According to HSE, chalcopyrite CuBS2 has a calculated band gap of 2.8 eV. In experiments on it, the band gap is 3.61 eV (powder, UV-Vis diffuse reflectance).

According to HSE, Rb2PtH4 (space group P4_2/mnm) has a calculated band gap of 4.5 eV.

At the r²SCAN level, ordered Ga0.5Al0.5N (space group Cmmm) shows a calculated band gap of 3.4 eV.

According to r2SCAN+rVV10, TlInSeS (space group R3m) has a calculated band gap of 0.6 eV.

At the HSE level, Rb17CuC18O18N18 (space group C2) shows a calculated band gap of 4.9 eV.

At the HSE level, Mg7VO8 (space group Fm-3m) shows a calculated band gap of 3.1 eV.

According to HSE, CuInZrSe3 (space group Cmcm) has a calculated band gap of 0.6 eV.

At the HSE level, Ac2MgSiN4 (space group Pnma) shows a calculated band gap of 1.8 eV.

According to G0W0 with spin-orbit coupling, Li2PdBr4 (space group Cmce) has a calculated band gap of 1.9 eV.

According to HSE, Sc2Te3 (space group Fddd) has a calculated band gap of 0.6 eV.

At the HSE level, BeGaB3O7 (space group C2/m) shows a calculated band gap of 6.3 eV.

According to HSE, KNbSe2 (space group P63/mmc) has a calculated band gap of 1.2 eV.

At the HSE level, Al7Sb5Te3 (space group R3m) shows a calculated band gap of 1.6 eV.

At the HSE level, Ca2AcPBr4 (space group P3m1) shows a calculated band gap of 2.9 eV.

According to HSE, In3W2Se7 (space group P-6) has a calculated band gap of 1.7 eV.

At the r²SCAN level, MnAl7Nb7WO32 (space group Pm) shows a calculated band gap of 0.9 eV.

According to HSE06+D3, Ru5Os3PdPt (space group R3m) has a calculated band gap of 0.0 eV.

At the HSE level, LuAg3Sc2S6 (space group P31m) shows a calculated band gap of 2.6 eV.

According to HSE, Hg2Ta2O7 (space group C2/c) has a calculated band gap of 2.8 eV. As measured, Hg2Ta2O7 (Fd-3m) has a band gap of 1.8 eV (n-type electrode).

According to HSE, InI (space group Fm-3m) has a calculated band gap of 1.9 eV.

According to HSE, Hf3IrPtCuInSnSb (space group P3m1) has a calculated band gap of 0.9 eV.

At the HSE level, BaTb2Se4 (space group Pnma) (remark: 4f levels left out) shows a calculated band gap of 2.1 eV.

According to r2SCANh, Ba4AsTe2Br (space group I4/mmm) has a calculated band gap of 1.5 eV.

According to r²SCAN, NbPtAl (space group P6_3/mmc) has a calculated band gap of 0.0 eV.